formula  symmetry  system  method  remark  result  expt.
Nb8N  P42/mnm  Ti substituting for Nb (14-fold site), 1 in 32  hybrid DFT (HSE06)  -  electronic DOS in a window of about ±0.4 eV centered on the Fermi energy 0.723 states/eV per atom  -
V$_{5}$Au  Cmmm  -  HISS  -  electronic DOS in a window of about ±0.4 eV centered on the Fermi energy 0.558 states/eV per atom  -
SrNi4SbAs2  P4/mmm  -  DFT (r2SCAN)  -  electronic DOS in a window of about ±0.4 eV centered on the Fermi energy 0.734 states/eV per atom  -
Y$_{3}$Pd$_{4}$Ga$_{4}$  C2/m  neutral Ga$_{Pd}$ (9-fold site), 33-atom host supercell  BEEF-vdW  doubtful: the average over energy may be far from the value at the Fermi level itself, and can even change the other way  electronic DOS in a window of about ±0.4 eV centered on the Fermi energy 0.560 states/eV per atom  -
SnGe7  Imm2  Si substituting for Ge (site 7 of 7), 1 in 28  TPSS  -  electronic DOS in a window of about ±0.4 eV centered on the Fermi energy 0.075 states/eV per atom  -
SrLaNiO$_{4}$  Cmcm  Zr$_{La}$, 1/4 substitution  DFT (PBEsol)  doubtful: the cell isn't fully relaxed  electronic DOS in a window of about ±0.4 eV centered on the Fermi energy 0.225 states/eV per atom; spin polarisation near the Fermi level -10.06 %; M$_{tot}$ per cell 1.541 μB; largest local spin magnetic moment μ$_{spin}$ 0.698 μB  -
TiGa6  P63/mmc  Sc substituting for Ti, 1 in 6  r²SCAN+D3(BJ)-ATM  -  electronic DOS in a window of about ±0.4 eV centered on the Fermi energy 0.354 states/eV per atom  -
Hf$_{2}$ZrFe$_{9}$  R-3m  -  vdW-DF-C09  -  electronic DOS in a window of about ±0.4 eV centered on the Fermi energy 1.084 states/eV per atom; spin polarisation near the Fermi level -10.22 %; largest local spin magnetic moment μ$_{spin}$ 1.675 μB  -
HfIr6Si4  P-6m2  -  vdW-DF-cx  -  electronic DOS in a window of about ±0.4 eV centered on the Fermi energy 0.387 states/eV per atom  -
GdCo$_{9}$Si$_{2}$  I4$_{1}$/amd  Fe$_{Co}$ (12-fold site), 1/18 substitution  DFT (r2SCAN)  -  electronic DOS in a window of about ±0.4 eV centered on the Fermi energy 0.920 states/eV per atom; spin polarisation near the Fermi level -50.84 %; M$_{tot}$ per cell 38.01 μB; largest local spin magnetic moment μ$_{spin}$ 6.662 μB  -
Sr6AlGaO2  Fm-3m  -  WC  -  electronic DOS in a window of about ±0.4 eV centered on the Fermi energy 0.701 states/eV per atom  -
TaRh  P21/m  -  DFT (PBEsol)  -  electronic DOS in a window of about ±0.4 eV centered on the Fermi energy 0.740 states/eV per atom  -
PtAuAl$_{4}$  P4/mmm  neutral V$_{Al}$, 24-atom host supercell  DFT (r2SCAN)  -  electronic DOS in a window of about ±0.4 eV centered on the Fermi energy 0.326 states/eV per atom  -
YCo$_{2}$Zn  R3m  neutral Zn$_{i}$, 32-atom host supercell  DFT (PBEsol)  -  electronic DOS in a window of about ±0.4 eV centered on the Fermi energy 0.966 states/eV per atom; spin polarisation near the Fermi level -25.86 %; M$_{tot}$ per cell 15.36 μB; largest local spin magnetic moment μ$_{spin}$ 1.294 μB  -
Mn$_{5}$O$_{8}$  R-3m  -  DFT (r2SCAN)  -  electronic DOS in a window of about ±0.4 eV centered on the Fermi energy 0.406 states/eV per atom; spin polarisation near the Fermi level -20.30 %; largest local spin magnetic moment μ$_{spin}$ 4.262 μB  Mn5O8 (C2/m): ordered moment = 2.4 μB (for Mn, 9 K, neutron powder diffraction)
AgZn$_{7}$Ga$_{4}$  P-3m1  neutral Ag$_{Zn}$ (site 2 of 4), 48-atom host supercell  HSE12s  -  electronic DOS in a window of about ±0.4 eV centered on the Fermi energy 0.286 states/eV per atom  -